DFT results

| Formula | Space group | System | experimental value | Method | Result |
|---|---|---|---|---|---|
| MgGa₄P₄S | R3m | - | - | PET-MAD-S 1.6 (machine-learned potential) | Voigt–Reuss–Hill shear modulus 40.74 GPa; Hill-averaged Young's modulus 103.1 GPa; elastic stiffness c11 141.0 GPa; elastic stiffness c12 44.07 GPa; elastic stiffness c13 34.82 GPa; elastic stiffness c33 150.9 GPa |
| TaNi | P4/nmm | -0.75% biaxial strain in the (001) plane | - | PBEsol | DOS within ~0.2 eV of EF 0.545 states/eV per atom; Fermi velocity averaged over the Fermi surface 4.538 10⁵ m/s; strain energy 1.524 meV per atom; mean biaxial stress (tension positive) -2.317 GPa |
| Sc₂O | P-3m1 | - | - | PBEsol | formation energy -2.04 eV atom⁻¹ |
| LaNi₃Cu₂ | P6/mmm | -2.4% biaxial strain in the (0001) plane | - | HISS | cell volume per atom 14.1 Å³/atom |
| CaC2-type barium peroxide | - | +0.75% uniaxial strain along [110] | - | r2SCAN | min. optical phonon freq. at Γ (imag. as negative) 156.8 cm-1 |
| Cd₄SnSe₅ | I4/mmm | -1% uniaxial strain along [110] | - | HSE06 | cell volume per atom 23.7 Å³/atom |
| KRb₃BrCl₃F₄ | Amm2 | - | - | LDA | hole effective mass (harmonic mean over directions) 2.815 m_0 |
| Cu2InGaS4 | I-4 | - | - | MS0 | calculated smallest direct gap 0.726 eV |
| Cr8Al3C | P422 | - | - | PBEsol | formation energy 0.30 eV atom⁻¹ |
| CaIn2Te4 | I-4 | - | - | PBEsol | calculated smallest direct gap 1.349 eV |
| BaSr₅Ga₆ | Cm | - | - | PET-OMAD-S (machine-learned potential) | B0 26 GPa |
| MnGaGe | P4/nmm | - | net moment 0.553 μB/atom (at 4.2 K, from the saturation magnetisation) | AM05 | magnetic moment 0.55 Bohr magnetons per atom |
| body-centered tetragonal indium | - | -0.8% uniaxial strain along [110] | - | HISS | DOS within ~0.2 eV of EF 0.358 states/eV per atom; Fermi velocity averaged over the Fermi surface 18.67 10⁵ m/s |
| BeS | P42/mnm | - | - | LDA | Voigt–Reuss–Hill shear modulus 46.31 GPa; Hill-averaged Young's modulus 119.4 GPa; elastic stiffness c11 134.2 GPa; elastic stiffness c12 75.62 GPa; elastic stiffness c13 57.76 GPa |
| ZnTlAlSe3Te | P1 | -1.5% biaxial strain in the (001) plane | - | HSE06 | unit cell dimension a 5.631 Å; cell parameter along the b axis 5.656 Å; c-axis length 7.145 Å; crystallographic density Dx 5.684 g/cc; nearest-neighbor distance averaged over all atoms 2.485 Å; shortest Se nearest-neighbour distance 2.400 Å |
| AuCd | P4/mmm | - | - | AM05 | calculated electronic band gap 0.00 eV |